| Compound | Space group | System | Functional | Result | measured |
|---|---|---|---|---|---|
| defect stannite zinc indium selenide | - | - | HSE06@PBE | calculated smallest direct gap 1.583 eV | ZnIn2Se4 (I-42m): band gap = 1.82 eV (film, 293 K, optical absorption) |
| 1T-titanium disulfide | P-3m1, #164 | (0001) biaxial strain, ε = +2% | r²SCAN+rVV10 | calculated smallest direct gap 0.575 eV | - |
| ordered Ga<sub>0.25</sub>Al<sub>0.75</sub>N | P3m1, #156 | - | GW (G₀W₀@PBEsol) | calculated smallest direct gap 4.631 eV | Ga0.25Al0.75N (alloy, wurtzite, P63mc): band gap = 5.25 eV (film, 300 K, deep-UV photoluminescence) |
| CuCo<sub>4</sub>AlSe<sub>8</sub> | F-43m, #216 | - | GLLB-SC | calculated smallest direct gap 0.844 eV | - |
| PbSb2O6-type SrSb2O6 | P-31m | -3.6% biaxial strain in the (0001) plane, other dimensions held | LDA | calculated smallest direct gap 3.535 eV | - |
| ordered NaMnP<sub>0.25</sub>As<sub>0.75</sub> | Pmm2, #25 | magnetic moments reversed on every other (100) plane | HSEsol | calculated smallest direct gap 1.789 eV; largest spin moment on one atom 3.936 μB | - |
| h-boron nitride | P6<sub>3</sub>/mmc, #194 | (0001) biaxial strain, ε = +2.4% | r²SCANh | calculated smallest direct gap 4.690 eV | BN (hexagonal (h-BN), P63/mmc): smallest direct gap = 6.4 eV (film, 300 K, photocurrent spectroscopy) |
| BaFBr | P4/nmm, #129 | keeping the BaFCl lattice | HSE06@PBE | calculated smallest direct gap 5.904 eV | unstrained BaFBr (P4/nmm): optical gap = 7.6 eV (excitation spectrum threshold) |
| CuZn<sub>2</sub>InSe<sub>4</sub> | I-42m, #121 | pressurized to 1.5 GPa | HSE06 | calculated smallest direct gap 1.378 eV | - |
| ZrSi<sub>2</sub>O<sub>6</sub> | C2, #5 | +3.6% strain along [010], no Poisson relaxation | PBEsol | calculated smallest direct gap 5.384 eV | - |
| ordered Mg<sub>0.75</sub>Zn<sub>0.25</sub>S<sub>0.5</sub>Se<sub>0.5</sub> | P3m1, #156 | - | mBJ | calculated smallest direct gap 3.554 eV | - |
| BaLiTeF | P4/nmm, #129 | -2.4% (110) biaxial strain, out-of-plane dimension fixed | PBE0@PBE | calculated smallest direct gap 4.033 eV | - |
| vacancy-ordered double perovskite cesium hexachlorostannate | - | (001) biaxial strain, ε = -1.5% | r2SCAN | calculated smallest direct gap 3.119 eV | unstrained Cs2SnCl6 (vacancy-ordered double perovskite, Fm-3m): band gap = 3.9 eV |
| BaAu2Se4 | I41/a | - | HSE06@PBE | calculated smallest direct gap 0.988 eV | - |
| SrAl2ZrO6 | R32 | at 12 GPa | PBE | calculated smallest direct gap 3.675 eV | - |
| ordered Hg<sub>0.5</sub>Zn<sub>0.5</sub>Se | P6<sub>3</sub>mc, #186 | - | HSE06 | calculated smallest direct gap 0.471 eV | - |
| zircon-type scandium phosphate | I4<sub>1</sub>/amd, #141 | -1.5% [110] uniaxial strain | HSE06 | calculated smallest direct gap 7.155 eV | - |
| Sn3Ge3N8 | R3 | - | HSE06@PBE | calculated smallest direct gap 1.843 eV | - |
| ordered CaW<sub>0.5</sub>Mo<sub>0.5</sub>O<sub>4</sub> | C2, #5 | - | PBE0@PBE | calculated smallest direct gap 5.834 eV | - |
| HfGeSi<sub>2</sub>O<sub>8</sub> | I-4m2, #119 | (001) biaxial strain, ε = -3% | PBE0 | calculated smallest direct gap 4.395 eV | - |
| ordered BaZr<sub>0.5</sub>Ti<sub>0.5</sub>O<sub>3</sub> | Pmm2, #25 | - | HSE06 | calculated smallest direct gap 4.260 eV | - |
| ScNbO<sub>4</sub> (scandium niobate) | P-4m2, #115 | pressurized to 15 GPa | PBE | calculated smallest direct gap 2.267 eV | ScNbO4 (monoclinic wolframite-type, P2/c) at ambient pressure: band gap = 4.8 eV (powder, UV-vis diffuse reflectance) |
| ordered ZnSn<sub>0.5</sub>Ge<sub>0.5</sub>N<sub>2</sub> | Pc, #7 | - | HSE06@PBE | calculated smallest direct gap 1.974 eV | - |
| Pb2MgWO6 | Fm-3m | on the lattice of Ba2MgWO6 | r2SCAN | calculated smallest direct gap 2.926 eV | - |
| BaHfS3 | Pm-3m | - | B3LYP | calculated smallest direct gap 2.403 eV | - |
| AuSbTe<sub>2</sub>O<sub>8</sub> | P2, #3 | - | PBEsol | calculated smallest direct gap 0.737 eV | - |
| ordered Hf<sub>0.25</sub>Ti<sub>0.75</sub>O<sub>2</sub> | C222, #21 | - | HSE06 | calculated smallest direct gap 3.831 eV | - |
| ordered LiTa<sub>0.5</sub>Nb<sub>0.5</sub>O<sub>3</sub> | R3, #146 | - | HSE06 | calculated smallest direct gap 5.004 eV | - |
| Ti<sub>2</sub>SnO<sub>6</sub> | C2, #5 | (001) biaxial strain, ε = +2% | PBE0 | calculated smallest direct gap 6.061 eV | - |
| spinel MgY<sub>2</sub>Se<sub>4</sub> | - | - | PBE0 | calculated smallest direct gap 2.925 eV | - |
| GeS (germanium monosulfide) | - | nanosheet | WC | calculated smallest direct gap 1.878 eV | - |
| GaScO<sub>3</sub> | Cm, #8 | - | r2SCAN | calculated smallest direct gap 3.540 eV | - |